Calculated properties

Ba3AgSi2O8 (C2/m) by r²SCAN -> atomic volume 15 Å^3/atom
orthorhombic Ti-Nb-Ru compound Ti₄NbRu₃ (Pmmm, #47) by r²SCAN -> atomic volume 15 Å^3/atom
Ra2CuHgO4 (P4/mmm) by r²SCAN -> atomic volume 19 Å^3/atom
Ba3In4Bi4 (Immm) by r2SCAN+rVV10 -> atomic volume 35 Å^3/atom
cubic barium hexafluorostannate (Fm3̄m, #225) by r²SCAN -> atomic volume 24 Å^3/atom
tetragonal Cs₂HgCl₂F₂ (I4/mmm, #139) by r2SCAN+rVV10 -> atomic volume 27 Å^3/atom
Dy2Te5O13 (P-1) by r2SCAN+rVV10 -> atomic volume 15 Å^3/atom [observed: volume 15.40 Å³/atom (diffraction)]
orthorhombic Ti-V-Pd compound Ti₃VPd (Ima2, #46) by r²SCAN -> atomic volume 16 Å^3/atom
monoclinic lanthanum magnesium carbide (La₃MgC₄) (C2/m, #12) by r²SCAN -> atomic volume 18 Å^3/atom
monoclinic InIBr (C2, #5) by r2SCAN+rVV10 -> atomic volume 40 Å^3/atom
Bi3SnS6 (P21/m) by r2SCAN+rVV10 -> atomic volume 26 Å^3/atom
Mg14ZnSi (P-6m2) by r²SCAN -> atomic volume 21 Å^3/atom
Mg8Pt6Sb (R-3) by r²SCAN -> atomic volume 19 Å^3/atom
monoclinic CaB₃O₄(OH)₃·H₂O (P2₁, #4) by r²SCAN -> atomic volume 8 Å^3/atom [observed: volume 8.30 Å³/atom (diffraction)]
orthorhombic Cs-Pd-Pb compound Cs₃PdPb₄ (Pmmn, #59) by r²SCAN -> atomic volume 45 Å^3/atom
tetragonal Sr-Pd compound Sr₄Pd (I4/mmm, #139) by r2SCAN+rVV10 -> atomic volume 45 Å^3/atom
VAsP (C2/m) by r²SCAN -> atomic volume 15 Å^3/atom
orthorhombic La-Ga-Al compound La₈Ga₂Al (Immm, #71) by r²SCAN -> atomic volume 31 Å^3/atom
xenotime holmium(III) phosphate by r²SCAN -> atomic volume 12 Å^3/atom [observed: volume 11.86 Å³/atom (diffraction)]
YAg5Zn2 (Immm) by r²SCAN -> atomic volume 19 Å^3/atom
C16H12F3NO4S (P-1) by r2SCAN+rVV10 -> atomic volume 10 Å^3/atom
orthorhombic zinc scandium sulfide (ZnSc₂S₄) (Pnma, #62) by r²SCAN -> atomic volume 21 Å^3/atom
Sr2TlSi2 (Cmmm) by r²SCAN -> atomic volume 28 Å^3/atom
tetragonal Y-Ag-Au-Al compound Y₂AgAu₃Al₄ (P4̄m2, #115) by r²SCAN -> atomic volume 19 Å^3/atom